We ran DFT-r2SCAN on Mo3CrNaN5 (#160) and found that its atomic volume is 10.1 Å³ per atom.
We ran r²SCAN+rVV10 on CuBa2O2Cl (#160) and found that its E_f is -2.35 eV/atom.
We ran DFT-r2SCAN on Te2Cl (C2/m) and found that its E_f is -0.29 eV/atom.
We ran r²SCANh on K3LiN4O12 (#146) and found that its E_f is -1.00 eV/atom.
We ran r²SCAN+U on double perovskite MoMnBa2O6 and found that its magnetic moment per atom is 0.00 μ_B/atom.
When TbNbO4 (C2/m) is calculated with DFT-r2SCAN, the mass density is 5.67 g/cm3 and the decomposition energy (negative if stable) is 123 meV/atom.
When Cu4NaS4 (#166) is calculated with DFT-r2SCAN, the magnetic moment per atom is 0.00 μ_B/atom.
When CoMn4Sb4 (#187) is calculated with DFT-r2SCAN, the magnetic moment per atom is 1.77 μ_B/atom.
We ran DFT-r2SCAN on Na3P7 (#161) and found that its high-frequency dielectric constant ε∞ (r2SCAN) is 5.39.
We ran DFT-r2SCAN on Bi2Au3Rb3 (#166) and found that its E_f is -0.44 eV/atom.
When TcNiAc2O6 (#13) is calculated with r²SCAN+U, the atomic volume is 13.1 Å³ per atom.
We ran DFT-PBE on Ce2CoNi3 (R-3m) and found that its magnetic moment per atom is 0.00 μ_B/atom.
When Al4Li2O7 (#12) is calculated with DFT-r2SCAN, the incompressibility is 172 GPa.
We ran r²SCAN+U on Pt2FeAgO6 (#65) and found that its magnetic moment per atom is 0.30 μ_B/atom.
We ran r²SCAN+rVV10 on rhombohedral Bi2Te3 (no spin) and found that its mass density is 7.59 g/cm3 and its cohesive energy is 2.79 eV/atom. In experiments on Bi2Te3 (R-3m), the cohesive energy is 2.34 eV per atom (heats of formation). In experiments on Bi2Te3 (rhombohedral, R-3m), the density is 7.85 g/cm³.
When Hg2OI (C2/m) is calculated with r²SCAN+D4, the atomic volume is 26.3 Å³ per atom. In experiments on Hg2OI (C2/c), the volume is 25.21 Å³/atom (diffraction).
We ran r²SCAN+U on FeGdF6 (#148) and found that its mass density is 4.26 g/cm3 and its decomposition energy (negative if stable) is 74 meV/atom.
We ran DFT-r2SCAN on IrYSi (#62) and found that its mass density is 9.56 g/cm3, its decomposition energy (negative if stable) is -27 meV/atom, its cohesive energy is 6.45 eV/atom and its electronic DOS g(EF) is 0.33 per eV per atom.
We ran r²SCAN+U on Sn3Ni27Li10O40 (#1) and found that its E_f is -1.48 eV/atom.
We ran DFT-r2SCAN on MgBa2Si2O7 (#113) and found that its atomic volume is 15.2 Å³ per atom.
When ZrCdO3 (#62) is calculated with DFT-r2SCAN, the theoretical band gap Eg is 3.21 eV.
When Ba2Bi3F13 (P1) is calculated with DFT-PBE, the mass density is 6.32 g/cm3, the decomposition energy (negative if stable) is 40 meV/atom and the cohesive energy is 4.36 eV/atom.
We ran DFT-r2SCAN on TiMg2H6 (#71) and found that its mass density is 2.33 g/cm3, its decomposition energy (negative if stable) is 38 meV/atom, its cohesive energy is 2.78 eV/atom and its electronic DOS g(EF) is 0.01 per eV per atom.
When AgAlTe2 (P-4m2) is calculated with DFT-r2SCAN, the atomic volume is 30.7 Å³ per atom. When AgAlTe2 (I-42d) is measured, the volume is 29.31 Å³/atom (diffraction).